{"compound": "Cu₂ZnO₄", "space_group": "C2/c", "system": "neutral Zn on the Cu site, cell size N_atoms = 28", "method": "TPSS", "total magnetization of the cell [μB]": 1, "maximum site-projected spin moment [μB]": 0.157}
{"compound": "AgCd₂InS₄", "space_group": "I4̄2m", "system": "substitutional Al on the In site, site fraction 1/5", "method": "DFT-r2SCAN", "energy of substitution [eV]": -1.32}
{"compound": "Mg2Cd3ZnS6", "space_group": "P3m1", "system": "Cu substituting for Cd (site 1 of 3), 1 in 12", "method": "DFT-HSE06", "calculated width of the largest electronic gap close to EF [eV]": 2.114, "calculated gap between the highest occupied and lowest unoccupied levels [eV]": 0.000, "maximum site-projected spin moment [μB]": 0.365}
{"compound": "SrCu₃O₄", "space_group": "P4/mmm", "system": "neutral Ar at an interstitial site, cell size N_atoms = 32", "method": "DFT-r2SCAN", "remark": "doubtful: the cells may be in different spin or electronic states, so their differences needn't come from the stated change", "DOS near EF (about ±0.4 eV) [states/eV per atom]": 0.124, "spin polarization ratio near the Fermi energy [%]": 53.80, "total magnetization of the cell [μB]": 3.922, "maximum site-projected spin moment [μB]": 0.641}
{"compound": "Ti3GaN", "space_group": "P4/mbm", "system": "(100) surface, 8.5 Å film", "method": "DFT-r2SCAN", "nearest-neighbor distance averaged over all atoms [Å]": 2.131, "extent of the slab's atomic coordinates along the surface normal [Å]": 7.638, "shortest interatomic distance [Å]": 1.863}
{"compound": "hexagonal YInO₃", "space_group": "P6₃cm", "system": "substitutional Au on the In site, site fraction 1/6", "method": "DFT-HSE06", "calculated width of the largest electronic gap close to EF [eV]": 2.328, "calculated gap between the highest occupied and lowest unoccupied levels [eV]": 2.328, "measured": "undoped YInO3 (P63cm): band gap = 3.8 eV (powder, diffuse reflectance edge)"}
{"compound": "YCdAl", "space_group": "Cmcm", "method": "DFT-PBEsol", "volume [Å3/atom]": 22.1}
{"compound": "KTlI₂(112̄0)", "space_group": "R3̄m", "system": "9.8 Å slab", "method": "DFT-r2SCAN", "calculated lowest direct band-gap energy E_dir [eV]": 3.503}
{"compound": "ordered Mg₀.₅Cd₁.₅SnO₄", "space_group": "Pm", "system": "neutral Cd on the Mg site, 56-atom supercell, referenced to the pure elements", "method": "DFT-PBEsol", "ΔEf [eV]": 3.11}
{"compound": "InGaAlAs₃(112̄0)", "space_group": "P3m1", "system": "4.1 Å slab", "method": "PBEsol+D3(BJ)", "remark": "doubtful: it includes the strain energy of another functional's geometry", "E_surf [J/m²]": 0.80}
{"compound": "Cs₂BaCd₂Se₄(0 1 0)", "space_group": "C2/m", "system": "8.9 Å slab", "method": "DFT-r2SCAN", "calculated lowest direct band-gap energy E_dir [eV]": 1.538}
{"compound": "Mg₈LaAg₄", "space_group": "I4/mmm", "method": "r2SCAN+rVV10", "DOS near EF (about ±0.4 eV) [states/eV per atom]": 0.493}
{"compound": "ZnSiSb2", "space_group": "I-42d", "system": "(110) surface, 6.4 Å film", "method": "DFT-r2SCAN", "nearest-neighbor distance averaged over all atoms [Å]": 2.562, "extent of the slab's atomic coordinates along the surface normal [Å]": 5.012, "shortest interatomic distance [Å]": 2.486}
{"compound": "Fe₄IrAl₅", "system": "(110) thin film, thickness: approx. 8 Å", "method": "DFT-HSE06", "calculated band gap [eV]": 0.00}
{"compound": "ordered MoTe₁.₅Se₀.₅", "system": "freestanding sheet", "method": "DFT (LDA)", "remark": "doubtful", "ionization potential [eV]": 5.11}
{"compound": "Y3RuAl3Sn2", "space_group": "P-62m", "method": "r2SCAN+SOC", "DOS near EF (about ±0.2 eV) [states/eV per atom]": 0.284}
{"compound": "KAgSiF₆", "space_group": "P312", "method": "TPSSh", "calculated width of the largest electronic gap close to EF [eV]": 4.662, "calculated gap between the highest occupied and lowest unoccupied levels [eV]": 4.662}
{"compound": "ZrPdIn2", "space_group": "Cmcm", "method": "DFT-PBEsol", "DOS near EF (about ±0.2 eV) [states/eV per atom]": 0.585}
{"compound": "ordered Ga₀.₇₅Al₀.₂₅P₀.₇₅As₀.₂₅", "space_group": "Pmm2", "system": "substitutional Pb on the Al site, site fraction 1/4", "method": "DFT-r2SCAN", "energy of substitution [eV]": 2.70}
{"compound": "FeCu2Al4", "space_group": "I4/mmm", "system": "Ga substituting for Al, 1 in 20", "method": "PET-OMAD-S (machine-learned potential)", "energy of substitution [eV]": 0.21}
{"compound": "Ba₂LaRh(1 0 0)", "space_group": "P4/nmm", "system": "6.1 Å slab", "method": "DFT-r2SCAN", "E_vac − EF [eV]": 2.44}
{"compound": "1T-HfTe2", "space_group": "P-3m1", "system": "Sc substituting for Hf, 1 in 9", "method": "SCAN", "remark": "doubtful", "DOS near EF (about ±0.4 eV) [states/eV per atom]": 0.191}
{"compound": "Ir₂CoGa₄", "space_group": "R3̄m", "system": "neutral Ir on the Co site, 28-atom supercell, referenced to the pure elements", "method": "PET-OMat-S (machine-learned potential)", "ΔEf [eV]": -0.12}
{"compound": "NbCoCuIn(1 1 0)", "space_group": "F4̄3m", "system": "8.7 Å slab", "method": "MACE-MPA-0 (machine-learned potential)", "remark": "doubtful: this method may have relaxed the cell to another structure than the given one", "E_surf [J/m²]": 1.40}
{"compound": "Sc2AlSi2", "space_group": "C2/m", "system": "Ge substituting for Si, 1 in 12", "method": "PET-MAD-S 1.6 (machine-learned potential)", "energy of substitution [eV]": 0.02}
{"compound": "Au₃In₃Sn(101̄1)", "space_group": "R3̄", "system": "13.1 Å slab", "method": "r2SCAN+SOC", "remark": "doubtful: it includes the strain energy of another functional's geometry", "E_surf [J/m²]": 0.49}
{"compound": "YHOSe", "space_group": "P2₁/m", "method": "mBEEF", "effective mass of electrons [m_0]": 1.64}
{"compound": "Ba₂MgAsSb", "system": "(100) thin film, film thickness ~10 Å, plane indexed on the ordered lattice, Sr replacing the outermost Ba atoms", "method": "DFT-PBEsol", "ionization potential [eV]": 3.69}
{"compound": "Rh₅Ni", "space_group": "P4/mmm", "method": "vdW-DF2", "DOS near EF (about ±0.2 eV) [states/eV per atom]": 1.505}
{"compound": "AlSnS₂", "space_group": "R3̄m", "system": "neutral S on the Al site, 28-atom supercell, referenced to the pure elements", "method": "DFT-PBEsol", "ΔEf [eV]": 3.77}
{"compound": "Y₂Pt₈P", "space_group": "Cm", "method": "r2SCAN+SOC", "DOS near EF (about ±0.4 eV) [states/eV per atom]": 0.439}
{"compound": "Ir₃CuZn₄(1 0 0)", "space_group": "I4/mmm", "system": "4.2 Å slab", "method": "r2SCAN+SOC", "DOS near EF (about ±0.2 eV) [states/eV per atom]": 0.686}